Computed values

AlB$_2$P$_2$Sb in P3m1, #156 was studied in PBEsol+SOC, where its calculated band gap equals 0.38 eV. B-alpha cesium tin triiodide (+0.8% uniaxial strain along [001]) was studied in r²SCAN, where its volumetric mass density equals 4.289 g cm⁻³, its mean distance to the closest neighbouring atom equals 3.383 Å, its shortest I–neighbor distance in the first coordination shell equals 3.119 Å, its longest I–X distance (X = first-shell neighbor) equals 3.146 Å and its average Poisson strain equals -0.089 %. Within PBEsol, white tin (tin) is found to have a density of states within about 0.2 eV of the Fermi energy of 0.468 states/eV per atom, an avg. Fermi velocity v$_F$ of 12.94 10⁵ m/s, an intraband plasma frequency ω$_p$ (isotropic average) of 9.193 eV, an intraband plasma frequency ω$_p$ (E ∥ ab) of 9.483 eV, a bare c-axis plasma frequency ω$_p$,c of 8.584 eV and a ρ$_{0λ}$ averaged over transport directions of 8.194 10⁻¹⁶ Ω m². Within rigid-ion Morse (force field), cubic calcium zirconium oxide is found to have a volume of 14.0 A^3/atom. In the lab, it shows a volume of 12.99 Å³/atom (diffraction). CaMgO$_2$ in R$\bar{3}$m, #166 (-1% biaxial strain in the (11-20) plane) was studied in PBE, where its calculated minimum direct band gap equals 4.146 eV. ordered Mg$_{0.5}$Zn$_{0.5}$O in P3m1, #156 (+2% biaxial strain in the (11-20) plane) was studied in MACE-MPA-0 (machine-learned potential), where its total energy per atom referenced to zero strain equals 5.483 meV per atom and its mean in-plane stress (negative in compression) equals 3.605 GPa. KScNb2O6 in P4/mmm was studied in r²SCAN, where its volume equals 12.6 A^3/atom. BST50 in I4mm, #107 (+1.2% biaxial strain in the (001) plane) was studied in PBE, where its total energy per atom referenced to zero strain equals 3.195 meV per atom and its mean in-plane stress (negative in compression) equals 3.277 GPa. Within PBE+D3(BJ), Hf$_2$S$_3$Se$_5$Zr$_2$ in P3m1, #156 (+3% biaxial strain in the (0001) plane, other dimensions held) is found to have an electron effective mass of 0.55 m₀. Al$_2$CoNi in Cmmm, #65 was studied in PET-OMat-S (machine-learned potential), where its heat of formation equals -0.62 eV atom⁻¹. Within PBE, Er$_{2}$CoGa$_{8}$ intermetallic in #123 is found to have a volume of 17.9 A^3/atom. Within PW91, WMoN2 in P-3m1 (+3% uniaxial strain along [1-100]) is found to have a density of states within about 0.2 eV of the Fermi energy of 0.447 states/eV per atom and an avg. Fermi velocity v$_F$ of 7.137 10⁵ m/s. 2H-CuGaO2 in P63/mmc (+0.5% biaxial strain in the (11-20) plane) was studied in PET-OMAD-S (machine-learned potential), where its volume equals 11.0 A^3/atom. Experimentally, unstrained CuGaO2 (R-3m) has a volume of 11.32 Å³/atom (diffraction). Sb2Se2Te in R3m (-1.5% biaxial strain in the (0001) plane) was studied in PBE0, where its calculated band gap equals 0.82 eV. Al$_2$As$_2$GaP in P3m1, #156 was studied in GW (G₀W₀@PBE), where its calculated band gap equals 1.79 eV. Within MACE-MPA-0 (machine-learned potential), RuFeTe4 in P2/m (uniaxial strain ε = +2% along [010]) is found to have a lowest optical phonon frequency at Γ (imaginary shown as negative) of 91.58 1/cm. Within PBEsol, ordered Al$_{0.5}$Ga$_{1.5}$O$_3$ in R3, #146 (-0.8% biaxial strain in the (10-10) plane) is found to have an electron effective mass of 0.28 m₀. Within LDA, TaWMo in Fmm2 (+0.8% biaxial strain in the (001) plane) is found to have a cell parameter a of 3.188 Å, a b of 4.546 Å, a c of 13.26 Å, a volumetric mass density of 15.93 g cm⁻³, a mean distance to the closest neighbouring atom of 2.697 Å and a shortest W–neighbor distance in the first coordination shell of 2.673 Å. C$_3$MoTa$_2$ in P$\bar{3}$m1, #164 was studied in PET-OMat-S (machine-learned potential), where its C$_{44}$ equals 214.1 GPa, its Poisson's ratio (Voigt–Reuss–Hill average) equals 0.272, its v$_L$ (polycrystal) equals 6.583 km s⁻¹, its polycrystalline transverse sound velocity equals 3.684 km s⁻¹ and its Debye temperature from elastic constants equals 549.5 K. ordered Ge$_{0.5}$Sn$_{0.5}$O$_2$ in Pmn2$_1$, #31 was studied in LDA, where its volume equals 10.4 A^3/atom. Within PBE, Ni$_3$PdSi$_4$ in Pm, #6 (+0.75% biaxial strain in the (100) plane) is found to have a volume of 13.1 A^3/atom. fluorite-type cobalt disilicide in Fm$\bar{3}$m, #225 (-1% biaxial strain in the (001) plane) was studied in GFN1-xTB (tight binding), where its total energy per atom referenced to zero strain equals 1.054 meV per atom and its mean in-plane stress (negative in compression) equals -1.347 GPa. Within PET-OMAD-S (machine-learned potential), LiCa2Mg in Fm-3m (-1.5% biaxial strain in the (001) plane) is found to have a total energy per atom referenced to zero strain of 1.088 meV per atom and a mean in-plane stress (negative in compression) of -0.376 GPa. Within PET-MAD-S 1.6 (machine-learned potential), cubic perovskite CaSnO3 in Pm-3m is found to have a bulk modulus B of 165 GPa. When CaSnO3 (Pnma) is measured, the bulk modulus is 166 GPa (powder, ultrasonic interferometry). stranskiite (As$_2$CuO$_8$Zn$_2$) was studied in HSE06, where its largest local spin magnetic moment μ$_{spin}$ equals 0.740 μ_B. Within PBE, HfIr$_2$NiSi$_4$ in Pm, #6 (+1.6% biaxial strain in the (010) plane) is found to have a density of states within about 0.2 eV of the Fermi energy of 0.524 states/eV per atom, a total energy per atom referenced to zero strain of 4.691 meV per atom and a mean in-plane stress (negative in compression) of 3.154 GPa. Al$_2$Ga$_2$Pd$_{15}$V in P4/mmm, #123 was studied in PBE, where its heat of formation equals -0.49 eV atom⁻¹. BaCaHf$_2$O$_6$ in P4/mmm, #123 was studied in PBEsol, where its C$_{33}$ equals 357.3 GPa, its C$_{44}$ equals 61.29 GPa, its Poisson's ratio (Voigt–Reuss–Hill average) equals 0.275, its v$_L$ (polycrystal) equals 6.220 km s⁻¹, its polycrystalline transverse sound velocity equals 3.468 km s⁻¹ and its Debye temperature from elastic constants equals 477.7 K. Within LAK, C$_4$HfNb$_2$Ti in R3m, #160 is found to have a density of states within about 0.2 eV of the Fermi energy of 0.270 states/eV per atom. Within PBEsol, AgCu$_2$Sn in Pmn2$_1$, #31 (+1% biaxial strain in the (001) plane, other dimensions held) is found to have a mean distance to the closest neighbouring atom of 2.718 Å, a shortest Cu–neighbor distance in the first coordination shell of 2.693 Å and a longest Cu–X distance (X = first-shell neighbor) of 3.105 Å. L12 Ni3Pt in Pm-3m was studied in PBEsol, where its total magnetic moment per atom equals 0.58 μ_B/atom. In experiments on it, the saturation moment per atom is 0.38 μB (Cu3Au type (L1_2), ordered, annealed, ordered; extrapolated to 0 K). AsBiSeTe$_2$ in R3m, #160 (on the lattice of BiSbSeTe2) was studied in PET-MAD-S 1.6+D3(BJ) (machine-learned potential) (remark: without LO-TO splitting), where its highest Γ-point phonon frequency equals 189 1/cm.